{"compound": "In2AlSb3", "space_group": "Cm", "method": "DFT (PBEsol)", "volume per atom [Å³ per atom]": 25.4}
{"compound": "CdI2-type HfSe2", "system": "-0.5% axial strain in the [0001] direction", "method": "SCAN+rVV10", "volume per atom [Å³ per atom]": 24.9}
{"compound": "ZnHg3Se2Te2", "space_group": "Cmm2", "method": "DFT (PBEsol)", "volume per atom [Å³ per atom]": 29.8}
{"compound": "CuAu-ordered GaAlAs2", "space_group": "P-4m2", "system": "P = 8 GPa", "method": "SCAN+rVV10", "volume per atom [Å³ per atom]": 20.8}
{"compound": "NaZnTeH", "space_group": "R-3m", "method": "r2SCAN meta-GGA", "volume per atom [Å³ per atom]": 21.6}
{"compound": "Zn3SeTe2", "space_group": "P63mc", "method": "WC", "volume per atom [Å³ per atom]": 26.0}
{"compound": "ZrF4", "space_group": "Fdd2", "method": "r2SCAN meta-GGA", "volume per atom [Å³ per atom]": 14.7, "measured": "ZrF4 (P42/m): volume = 12.04 Å³/atom (293 K, diffraction)"}
{"compound": "Mg3ZrIr4", "space_group": "Im-3m", "method": "PET-OMat-S (machine-learned potential)", "volume per atom [Å³ per atom]": 15.8}
{"compound": "InGeS", "space_group": "R-3m", "method": "rVV10", "volume per atom [Å³ per atom]": 26.6}
{"compound": "MoN2", "space_group": "P-6m2", "system": "biaxially strained by +0.75% in the (0001) plane", "method": "DFT-LDA", "volume per atom [Å³ per atom]": 9.3}
{"compound": "RbBaCO3F", "space_group": "P-6m2", "method": "DFT-LDA", "volume per atom [Å³ per atom]": 17.7}
{"compound": "Al3PAs2", "space_group": "I-4m2", "method": "r2SCAN+D3(BJ)", "volume per atom [Å³ per atom]": 21.8}
{"compound": "K3H2Cl", "space_group": "P-3m1", "method": "r2SCAN meta-GGA", "volume per atom [Å³ per atom]": 25.8}
{"compound": "Cd3ZnSeTe3", "space_group": "R3m", "method": "HISS", "volume per atom [Å³ per atom]": 31.5}
{"compound": "epsilon-Bi2O3", "space_group": "Pccn", "system": "+3% biaxial strain in the (100) plane", "method": "DFT (PBEsol)", "volume per atom [Å³ per atom]": 18.0, "measured": "unstrained Bi2O3 (Pccn): volume = 17.62 Å³/atom (293 K, diffraction)"}
{"compound": "Ca2NiAuIn4", "space_group": "Amm2", "method": "MACE-MPA-0 (machine-learned potential)", "volume per atom [Å³ per atom]": 23.2}
{"compound": "K2CaCdBiSb", "space_group": "I212121", "method": "SevenNet-l3i5 (machine-learned potential)", "volume per atom [Å³ per atom]": 36.2}
{"compound": "HfTiVInC", "space_group": "Pmmm", "method": "r2SCAN+SOC", "volume per atom [Å³ per atom]": 15.6}
{"compound": "MgSc3Ag2", "space_group": "P4/mmm", "method": "r2SCAN+SOC", "volume per atom [Å³ per atom]": 21.0}
{"compound": "alpha-As2Te3", "method": "r2SCAN+D3(BJ)", "volume per atom [Å³ per atom]": 29.0, "measured": "volume = 28.35 Å³/atom (300 K, diffraction)"}
{"compound": "Zn2Si2PSb3", "space_group": "C2", "method": "HSE06 hybrid DFT", "volume per atom [Å³ per atom]": 25.2}
{"compound": "NbVF6", "space_group": "I4/mmm", "system": "biaxially strained by +4.5% in the (001) plane", "method": "HSE06 hybrid DFT", "volume per atom [Å³ per atom]": 18.0}
{"compound": "K2YO6Cl", "space_group": "Fm-3m", "method": "r2SCAN+D3(BJ)-ATM", "volume per atom [Å³ per atom]": 11.9}
{"compound": "Cs2TiBr6", "space_group": "Fm-3m", "method": "r2SCAN meta-GGA", "volume per atom [Å³ per atom]": 35.1}
{"compound": "Zr3Ti2Cu", "space_group": "P4/mmm", "method": "DFT (PBEsol)", "volume per atom [Å³ per atom]": 18.6}
{"compound": "Zr2NbCo2", "space_group": "Immm", "method": "vdW-DF2", "volume per atom [Å³ per atom]": 18.1}
{"compound": "PtAu2Zn3", "space_group": "P4/mmm", "method": "r2SCAN meta-GGA", "volume per atom [Å³ per atom]": 15.1}
{"compound": "LaZn4Si3", "space_group": "P4/mmm", "method": "PET-OMat-S (machine-learned potential)", "volume per atom [Å³ per atom]": 18.3}
{"compound": "tetragonal MnN", "system": "biaxially strained by +1.6% in the (001) plane", "method": "HSE06 hybrid DFT", "volume per atom [Å³ per atom]": 9.6}
{"compound": "Cd2GeSiAs4", "space_group": "I-4", "method": "r2SCAN meta-GGA", "volume per atom [Å³ per atom]": 24.6}
{"compound": "RbLi2SbBr6", "space_group": "R-3", "system": "+1.6% biaxial strain in the (0001) plane", "method": "r2SCAN meta-GGA", "volume per atom [Å³ per atom]": 35.3}
{"compound": "MgIn2GeN4", "space_group": "I-42m", "method": "PET-MAD-S 1.6 (machine-learned potential)", "volume per atom [Å³ per atom]": 13.6}